First-principles data

Compound	Symmetry	Theory	Remark	Result	observed
alpha-iron tetraphosphide	-	rVV10	-	volume 15 Å³/atom	FeP4 (C2221): volume = 14.13 Å³/atom (diffraction)
rock-salt nickel(II) oxide	-	r2SCAN+D3, with HSE06's ε∞	D3 may have made this false	static dielectric constant 12	static permittivity = 11.9 (single crystal, 298 K, dielectric measurement)
tetragonal BiOBr	P4/nmm	B3LYP	it relaxed far from the starting structure	lattice constant a 3.957 Å; lattice constant c 11.711 Å	a = 3.915, c = 8.076 Å (tetragonal)
GdNi	Cmcm, No. 63	LAK	-	formation energy -0.2 eV/atom	formation enthalpy = -60.6 kJ/mol, or -0.314 eV/atom (powder, direct synthesis calorimetry)